| formula | space group | case | experiment | method | remark | result |
|---|---|---|---|---|---|---|
| Ga4PN2Sb | I-42m | - | - | PBE+D3(BJ) | - | mean density of states in a window of roughly ±0.2 eV centred on EF 0.206 states/eV per atom; Hill-averaged shear modulus GH 34.94 GPa; VRH-averaged elastic modulus E 93.30 GPa; elastic tensor component C11 140.2 GPa; elastic tensor component C12 68.56 GPa; elastic tensor component C13 74.65 GPa |
| Li2SrTa2Se7 | I4/mmm | - | - | DFT-LDA | doubtful: it includes the strain energy of another functional's geometry | formation energy per atom -0.88 eV/atom |
| half-Heusler ScAuSn | No. 216 | - | - | HSE | - | theoretical E_gap 0.29 eV |
| PdNiSn2 | No. 31 | - | - | rSCAN | - | theoretical E_gap 0.00 eV |
| MgCuNF | No. 156 | - | - | GGA-PBEsol | without LO-TO splitting | top zone-centre optical mode 697 cm^-1 |
| tetragonal lead titanate | - | (001) plane strained biaxially by +0.5% | unstrained PbTiO3 (P4mm): volume = 12.63 Å³/atom (diffraction) | GGA-PBE | doubtful: it relaxed to a cell whose proportions differ from the given one's by over 8% | mean atomic volume 14.0 Å3/atom |
| Al4SbAs3 | P-43m | +1.5% biaxial strain in the (001) plane | - | r²SCAN | - | strain energy 3.663 meV per atom; average in-plane stress (tensile positive) 1.575 GPa |
| WMo2ReS8 | No. 25 | +3% uniaxial deformation along [100], cell otherwise fixed | - | r²SCAN+D3(BJ) | - | mean density of states in a window of roughly ±0.4 eV centred on EF 0.252 states/eV per atom; strain energy 6.958 meV per atom; uniaxial stress (+ tensile, − compressive) 4.186 GPa |
| Ni8CN | No. 225 | - | - | HSE | - | net spin moment 0.33 μB/atom |
| Si3Ge2Sn | P3m1 | +1% biaxial strain in the (0001) plane | - | GFN1-xTB (tight binding) | - | strain energy 1.976 meV per atom; average in-plane stress (tensile positive) 1.291 GPa |
| monoclinic hafnium oxide | No. 14 | ε_biax = +1% in the (010) plane, all other strains zero | - | GGA-PBEsol | - | electron effective mass 1.47 m_0 |
| indium monotelluride (InTe) | - | two-dimensional structure | - | LDA (VWN) | - | theoretical direct gap Eg,dir 1.652 eV |
| RuCuAl4 | No. 123 | - | - | GGA-PBE | - | mean density of states in a window of roughly ±0.2 eV centred on EF 0.348 states/eV per atom |
| Ca3GeS | No. 221 | - | - | MACE-MPA-0 (machine-learned potential) | - | ΔE (vs. Imma phase) 156.2 meV per atom |
| Zn2SnSiO6 | No. 146 | (0001) plane strained biaxially by +3% | - | GGA-PBE | - | (0001) out-of-plane strain -0.989 % |
| Sr2ZrRuO6 | Pmna | - | - | optB86b-vdW | - | mean density of states in a window of roughly ±0.4 eV centred on EF 0.292 states/eV per atom; spin polarisation near the Fermi level -45.57 %; largest local magnetic moment (spin contribution) 1.388 Bohr magnetons |
| NiSO3 | Pnma | - | - | r²SCAN | - | net spin moment 0.00 μB/atom |
| Mg3Li2Au | No. 164 | (10-10) plane strained biaxially by -0.75% | - | RPBE | - | mean density of states in a window of roughly ±0.2 eV centred on EF 0.350 states/eV per atom; strain energy 0.622 meV per atom; average in-plane stress (tensile positive) -0.673 GPa |
| CsGeI2Br | No. 47 | - | - | GGA-PBE | - | mean atomic volume 40.7 Å3/atom |
| Rb3Fe2F9 | No. 194 | - | - | r²SCAN | - | net spin moment 0.71 μB/atom |
| PbHgS2 | P3m1 | - | - | HSE06@PBE | - | theoretical direct gap Eg,dir 1.681 eV |
| LiBiZr2O6 | P4/mmm | - | - | HSE03 | - | theoretical direct gap Eg,dir 3.506 eV |
| ZrTiSe4 | No. 115 | - | - | GGA-PBE | doubtful: it includes the strain energy of another functional's geometry | formation energy per atom -0.91 eV/atom |
| Lu2YSc3O9 | P3m1 | +1.5% biaxial strain in the (0001) plane | - | r²SCAN | - | a 3.556 angstrom; c-axis length 16.74 angstrom; ρ_calc 6.503 g cm⁻³; mean nearest-neighbour distance 2.190 angstrom; shortest center-to-vertex distance in the Y coordination polyhedron 2.171 angstrom; maximum first-shell bond length around yttrium 2.171 angstrom |